| formula | symmetry | system | experiment | theory | remark | result |
|---|---|---|---|---|---|---|
| Mn3Ni2 | P4/mmm | (101) surface, 10.8 Å film | - | HSEsol | - | theoretical band gap E_g 0.00 eV |
| ZrTi4NbN6 | P3m1 | neutral Ti vacancy (site 3 of 4), 48-atom cell | - | r2SCAN meta-GGA | - | average displacement of first-nearest-neighbor atoms away from the defect site 0.083 Å |
| BaSrAg2Sb2 | P-3m1, no. 164 | - | - | HSE06 hybrid DFT | - | theoretical largest E_g near the Fermi energy 0.496 eV; theoretical energy gap between occupied and unoccupied states 0.496 eV |
| VS2N3Cl2 | P-1, no. 2 | - | - | r2SCAN+D3(BJ) | doubtful | CBM effective mass 4.86 m_e |
| ZrCuSn | Pnma, no. 62 | - | - | HSE06 hybrid DFT | doubtful: it includes the strain energy of another functional's geometry | E_f -0.48 eV atom⁻¹ |
| Ti5VRh6 | Immm, no. 71 | (001) slab, 12.1-Å-thick slab | - | HISS | - | average DOS within approximately ±0.2 eV of the Fermi level 0.482 states/eV per atom |
| ZrNbSb | Pnma, no. 62 | (100) slab, 11.0-Å-thick slab | - | HSE06 hybrid DFT | - | average DOS within approximately ±0.2 eV of the Fermi level 0.507 states/eV per atom |
| VW2MoSi8 | P4/mmm | neutral W-on-V antisite, 48-atom cell | - | r2SCAN meta-GGA | - | average displacement of first-nearest-neighbor atoms away from the defect site 0.033 Å; largest displacement of a host atom 0.037 Å |
| TiCu2 | P6/mmm | (10-10) surface, 3.6 Å film | - | r2SCAN meta-GGA | - | ⟨d_NN⟩ 2.483 Å; vertical distance between the film's topmost and bottommost nuclei 2.461 Å; minimum nearest-neighbour distance 2.461 Å |
| Mg2RhAl4Ge2 | C2/m, no. 12 | neutral vacancy on the Ge sublattice, calculated in a cell of 36 atoms | - | HSE06 hybrid DFT | - | average DOS within approximately ±0.4 eV of the Fermi level 0.210 states/eV per atom |
| ordered Ta3W0.5Mo0.5 | I4/mmm, no. 139 | (100) slab, 9.1-Å-thick slab | - | r2SCAN meta-GGA | - | surface energy γ 2.71 J m⁻² |
| ZrTaW2C4 | P21/m, no. 11 | (010) slab, 7.8-Å-thick slab | - | HSE12s | - | theoretical band gap E_g 0.00 eV |
| Mg3VRh4 | P4/mmm | - | - | HISS | - | theoretical band gap E_g 0.00 eV |
| KLiCu2Cl4 | I222, no. 23 | - | - | MACE-MPA-0+D3(BJ) (machine-learned potential) | - | mean atomic volume 23.1 Å3/atom |
| FrLiZnPo2 | I-4m2, no. 119 | - | - | DFT (PBEsol) | - | elastic stiffness constant C13 14.00 GPa; elastic stiffness constant C33 28.02 GPa; elastic stiffness constant C44 14.22 GPa; Poisson's ratio (Hill) 0.244; isotropic aggregate V_P 2.308 km s⁻¹; transverse elastic wave velocity in the polycrystal 1.344 km s⁻¹ |
| La2IrAg | R-3m, no. 166 | (11-20) slab, 4.2-Å-thick slab | - | r2SCAN+SOC | - | average DOS within approximately ±0.2 eV of the Fermi level 0.668 states/eV per atom |
| 4H-SiC | P63mc, no. 186 | - | band gap = 3.26 eV (4H, below 5 K) | r2SCAN meta-GGA | - | theoretical band gap E_g 2.60 eV |
| Nb4NiGa | P4/mcc, no. 124 | neutral vacancy on the Ga sublattice, calculated in a cell of 24 atoms | - | r2SCAN+rVV10 | - | average DOS within approximately ±0.4 eV of the Fermi level 0.960 states/eV per atom |
| MgTa2Se3S | Pmn21, no. 31 | - | - | r2SCAN meta-GGA | - | E_f -1.11 eV atom⁻¹ |
| Ta2NbB4 | P1, no. 1 | - | - | RPA@r2SCAN | - | E_f -0.81 eV atom⁻¹ |
| MgAl2O4 | I41/amd | H substituting for O, 1 in 16 | - | LAK | - | total spin magnetic moment of the cell 1 μB; largest on-site spin moment 0.107 μB |
| Sr3Pd2Ge4 | C2/m, no. 12 | (001) slab, 17.5-Å-thick slab | - | HSE06 hybrid DFT | - | theoretical band gap E_g 0.00 eV |
| vacancy-ordered double perovskite Rb2ZrCl6 | Fm-3m | - | - | HSE06 hybrid DFT | - | theoretical largest E_g near the Fermi energy 4.881 eV; theoretical energy gap between occupied and unoccupied states 4.881 eV |
| InGaZnO4 | R3m, no. 160 | Ca substituting for Zn, substitution level 1/4 | - | MACE-MPA-0 (machine-learned potential) | - | substitutional energy -2.75 eV |
| Sn2Pt3S2Se8 | P3m1, no. 156 | neutral native Se interstitial, calculated in a cell of 45 atoms | - | DFT-LDA | - | average DOS within approximately ±0.4 eV of the Fermi level 0.194 states/eV per atom |
| Zn3In2Ge3N8 | Cmm2, no. 35 | neutral native Ge interstitial, 32-atom cell, μ_i = μ_i(pure element) | - | SevenNet-l3i5 (machine-learned potential) | - | E_f 2.74 eV |
| BaS3 | Aea2 | - | BaS3 (P21212): volume = 24.16 Å³/atom (diffraction) | DFT (PBEsol) | - | mean atomic volume 27.0 Å3/atom |
| Fr2Se | Fm-3m, no. 225 | - | - | HSEsol | - | theoretical band gap E_g 1.98 eV |
| Sc4Ni4GaSi3 | P2/m | - | - | HSE06 hybrid DFT | - | average DOS within approximately ±0.4 eV of the Fermi level 0.501 states/eV per atom; alloy formation enthalpy from the Imma parent compounds ScNiGa and ScNiSi 4.658 meV atom⁻¹ |
| orthorhombic CuGeO3 | - | Au substituting for Ge, substitution level 1/6 | - | SCAN+rVV10 | not the ground state | largest on-site spin moment 0.696 μB |
| CsCl-type AgCd | - | (110) slab, 14.1-Å-thick slab | - | DFT (PBEsol) | doubtful | average DOS within approximately ±0.2 eV of the Fermi level 0.298 states/eV per atom |
| Ca2Pt3InAl4 | P-4m2 | neutral Pt vacancy (5-fold site), 30-atom cell, from the pure elements | - | DFT (PBEsol) | - | E_f 3.18 eV |